DFT (PBEsol) gives CdVO3 (P4mm) (on the lattice of PbVO3) a net spin moment of 0.18 Bohr magnetons per atom. Measurements on CdVO3 (Pnma) find a net moment of 0.2 μB/atom (roughly, at 2 K, by SQUID magnetometry, on a polycrystal).
vdW-DF-C09 predicts that BaFeCO2 (P4/mmm) has a net spin moment of 0.33 Bohr magnetons per atom.
DFT-LDA gives Heusler MnNi2Sb (Fm-3m) a net spin moment of 0.97 Bohr magnetons per atom. In experiments on MnNi2Sb (Fm-3m), the saturation moment per atom is 0.805 μB (low-temperature magnetization).
DFT (PBE) gives La7Ni4B9 (C2/m) a net spin moment of 0.00 Bohr magnetons per atom.
DFT (PBE) gives Na2LiNi3O6 (P-1) (-3% biaxial strain in the (010) plane) a net spin moment of 0.25 Bohr magnetons per atom.
DFT (PBEsol) predicts that NiPd (R-3m) (on the lattice of NiFe) has a net spin moment of 0.44 Bohr magnetons per atom.
PBE+U predicts that Sr3Ti4V2O15 (P1) has a net spin moment of 0.08 Bohr magnetons per atom.
PBE+U gives Cu5NiO4 (Pmn2_1) a net spin moment of 0.30 Bohr magnetons per atom.
DFT (PBEsol) gives triiron silicide (Pm-3m) a net spin moment of 1.51 Bohr magnetons per atom. Experimentally, Fe3Si (D0_3, Fm-3m) has a saturation moment per atom of 1.15 μB (polycrystal, 300 K, MPMS magnetometry).
PW91 gives MnWF6 (R-3) (+1.6% biaxial strain in the (0001) plane) a net spin moment of 0.38 Bohr magnetons per atom.
revPBE gives a sheet of FeBi2Se4 a net spin moment of 0.57 Bohr magnetons per atom.
DFT (PBE) predicts that Cr2Cu9Sb3 (Pm) has a net spin moment of 0.00 Bohr magnetons per atom.
DFT (PBE) gives CoNiCu2 (Pmm2) (+1% uniaxial strain along [100]) a net spin moment of 0.51 Bohr magnetons per atom.
DFT (PBE) predicts that BaSrCoO3 (Imm2) (at 3 GPa) has a net spin moment of 0.25 Bohr magnetons per atom.
PBE0 gives CdNiCl4 (C2/m) (+2.4% uniaxial strain along [010], other dimensions held) a net spin moment of 0.33 Bohr magnetons per atom.
DFT (PBE) predicts that MgLa2Co4Ge4 (Cmcm) has a net spin moment of 0.00 Bohr magnetons per atom.